Computed values

(010) PtTiSi₂ surface (Pmn2₁, orthorhombic), 11.3 Å slab by DFT-PBE => surface energy γ 1.5 J m-2
Ge₃N₄ (I4̄3d, cubic), C_N, 6.25% C substitution by r²SCAN+D3(BJ) => total spin magnetic moment of the cell 1 μ_B, largest single-site spin moment (m_max) 0.460 μ_B
SnZn₂GeN₄ (Pc, monoclinic) by DFT-PBE => cell length a 5.399 Å, cell length b 6.670 Å, c 5.699 Å, β angle of the conventional unit cell 90.06 °
SiGe (Cm), neutral Ge vacancy (next to 1 Ge and 3 Si), 36-atom cell, Si-rich by DFT-r2SCAN (remark: doubtful: it includes the strain energy of another functional's geometry) => formation energy 3.8 eV
BiSnSbTe₄ (R3m, rhombohedral), two-dimensional (2D) nanosheet, 2L by revTPSS (remark: doubtful) => CBM depth below vacuum 4.4 eV
Sr2HfZrO6 (I4/m), La substituting for Sr, 1 in 6 by DFT-PBEsol => substitutional energy 0.7 eV
PbSnSSe (R3m), (11-20) surface, 6.3 Å film by revTPSS => theoretical VBM–CBM gap 0.3 eV
CdZnTe2 (Pmn21), (100) surface, 4.5 Å film by BLYP+D3(BJ) => CBM depth below vacuum 2.6 eV
hexagonal NiTe by DFT (LDA) => mean atomic volume 18 A^3/atom [experiment: volume 18.15 Å³/atom (diffraction)]
WSSe (Pm), neutral Se vacancy (site 4 of 4), 24-atom cell by GFN1-xTB (tight binding) => theoretical largest Eg near the Fermi energy 0.286 eV, theoretical E_gap (HOMO-LUMO) 0.286 eV [experiment: WSSe (P3m1): optical gap 1.84 eV (film, 1 layer, photoluminescence band centre)]
TaInO₄, (001) slab, ≈8-Å-thick layer by DFT-PBEsol => theoretical VBM–CBM gap 2.6 eV
1T-HfSe2 (P-3m1), sheet, 5 layers by PBE+D3(BJ) => mean NN distance 2.668 Å, z_max − z_min of the atomic positions 27.48 Å, mean layer spacing 6.077 Å
Ti2ReRu (Fm-3m), Cr substituting for Re, 1 in 8 by DFT-PBE => substitutional energy 0.6 eV
Pt3SSe5 (Cm), P substituting for Se (site 5 of 5), 1 in 15 by DFT-r2SCAN => electronic DOS in a window of about ±0.4 eV centered on the Fermi energy 0.175 states/eV per atom
(001) Cd₃SSe₂ surface (Immm, orthorhombic), 11.8 Å slab by PET-MAD-S 1.6 (machine-learned potential) => surface energy γ 0.6 J m-2
Al₃GaAs₄ (R3m, rhombohedral), Cd_Al (site 3 of 3), 1-in-12 replacement by DFT (LDA) => substitutional energy 1.5 eV